Simulation summary

[HSE06] copper(II) sulfide [#160]: calculated band gap = 0.00 eV
[DD-r2SCANH] carbon diselenide [#205], 3 GPa: calculated band gap = 3.20 eV
[GLLB-SC] InSiTe3, 2D sheet: calculated band gap = 1.56 eV
[HSEsol] Ni2AuCuIn8 [#89], +1.5% [001]/[110] shear strain: calculated band gap = 0.00 eV
[HSE06] Cu2CdSiSe2Te2 [#42], biaxial ε∥ = -0.75%, (100) plane: calculated band gap = 1.21 eV
[AM05] SrB2S4 [#148]: calculated band gap = 2.94 eV
[LDA] Ag10AlCd [#12]: calculated band gap = 0.00 eV
[HSE06] Au3AsSeS2 [Cm]: calculated band gap = 1.08 eV
[r2SCAN] barium manganese tungstate [#139] (remark: not the ground state): calculated band gap = 0.98 eV
[HSE06+D3] C20H16Br2 [P-1], +0.75% biaxial strain in the (001) plane: calculated band gap = 4.26 eV
[r2SCAN+rVV10] WMo2Se4Te2 [#156], +3.6% [11-20] uniaxial strain: calculated band gap = 0.42 eV
[rev-vdW-DF2] tin monoxide [#62]: calculated band gap = 1.50 eV [experiment: SnO (P4/nmm): band gap 0.7 eV]
[WC] Rb2AgCl [#63]: calculated band gap = 0.00 eV
[PBEsol] cubic sodium tantalate [#221]: calculated band gap = 2.29 eV [experiment: NaTaO3 (perovskite): band gap 4.0 eV (approximate value)]
[PBE0] Zn3SeTe2 [#21], (001) biaxial strain, ε∥ = +1.5%, ε⊥ = 0: calculated band gap = 1.58 eV
[DSH] Cs2NaYbI6 [#225] (remark: 4f levels left out): calculated band gap = 5.61 eV
[r2SCAN+D3(BJ)] rhombohedral lanthanum oxyfluoride [#166]: calculated band gap = 4.70 eV
[PBEsol] BaIrRh2In4 [#166], biaxial ε∥ = +4.5%, (11-20) plane: calculated band gap = 0.00 eV
[HSEsol] BiVCl6 [#148]: calculated band gap = 2.41 eV
[DD-PBE0] CsRb3P2Br10 [#25]: calculated band gap = 4.16 eV
[r2SCAN] ScIr2Ga4 [#166]: calculated band gap = 0.00 eV
[r2SCAN] Ta2RhAuCo2Cd2 [#115]: calculated band gap = 0.00 eV
[r2SCAN] Ni2CuTi5 [#44], in the unit cell of Ni2CuAl5: calculated band gap = 0.00 eV
[r2SCAN-L] Co6PtPd [P4/mmm], +3.6% uniaxial strain along [110]: calculated band gap = 0.00 eV